(110)-oriented chalcopyrite copper indium diselenide surface (I4̄2d, No. 122), 12.2 Å film by DFT (LDA) → VBM depth below vacuum 5.10 eV [experiment: CuInSe2 (I-42d): ionisation energy = 5.65 eV (single crystal, (011) face, photoelectron spectroscopy)]
(010)-oriented GaAl₂PAs₂ surface (Imm2, No. 44), 6.0 Å film by HSE06@PBE → VBM depth below vacuum 5.77 eV
(100)-oriented Cd₅Se₃Te₂ surface (Imm2, No. 44), 4.5 Å film by DFT-PBE → VBM depth below vacuum 5.61 eV
(100)-oriented beta-GaAlO₃ surface, 11.8 Å film by DFT-PBEsol → VBM depth below vacuum 7.18 eV
Bi₂Te₂Se, two-dimensional crystal by DFT (LDA) → VBM depth below vacuum 5.69 eV
(0001)-oriented layered hexagonal aluminum nitride surface, 12.6 Å film by DFT (LDA) → VBM depth below vacuum 5.60 eV [experiment: AlN (P63mc): ionisation energy = 9.5 eV (air-exposed epitaxial film, unchanged after sputter and anneal, synchrotron ARUPS)]
(112̄0)-oriented MgZnO₂ surface (R3̄m, No. 166), 6.1 Å film by DFT-PBE → VBM depth below vacuum 4.93 eV
(001)-oriented anatase hafnia surface (I4₁/amd, No. 141), 7.8 Å film by DFT-PBEsol → VBM depth below vacuum 5.96 eV
W₂MoS₃Se₃ (Cm, No. 8), two-dimensional crystal, 1 layer by HSE06@PBE (remark: doubtful) → VBM depth below vacuum 5.71 eV
LaLuO3 (P3m1), (11-20) surface, 3.8 Å film by LAK → VBM depth below vacuum 4.86 eV
Mo₃S₄Se₂, I replacing S (site 3 of 4) in a sheet, 1 in 12 by DFT (LDA) (remark: doubtful) → VBM depth below vacuum 4.18 eV
InGaSe₂ (P6₃mc, No. 186), two-dimensional crystal, 3 layers by HSE06@PBE (remark: doubtful) → VBM depth below vacuum 6.02 eV